{"formula": "HfSnS₂Se₂", "sg": "Cm", "xc": "PBE+D3(BJ)", "V/N [Å3/atom]": 23.9}
{"formula": "IrRhO₄", "sg": "Cmmm", "xc": "GGA-PBE", "V/N [Å3/atom]": 10.8}
{"formula": "Al4As3P", "sg": "P-43m", "xc": "GGA-PBE", "V/N [Å3/atom]": 22.8}
{"formula": "ordered In₀.₂Al₀.₈P", "sg": "R3m", "xc": "PET-OMat-S (machine-learned potential)", "V/N [Å3/atom]": 21.9}
{"formula": "Li₃LaCSe", "sg": "P3m1", "xc": "PET-MAD-S 1.6+D3(BJ) (machine-learned potential)", "V/N [Å3/atom]": 15.4}
{"formula": "YCuAs₂", "sg": "P4/nmm", "xc": "GGA-PBEsol", "V/N [Å3/atom]": 18.1, "expt.": "volume 18.67 Å³/atom (293 K, diffraction)"}
{"formula": "MoCuAl₄", "sg": "I4/mmm", "xc": "SevenNet-l3i5 (machine-learned potential)", "V/N [Å3/atom]": 17.8}
{"formula": "AuNiSn", "sg": "I4/mmm", "xc": "PET-OMat-S (machine-learned potential)", "V/N [Å3/atom]": 17.9}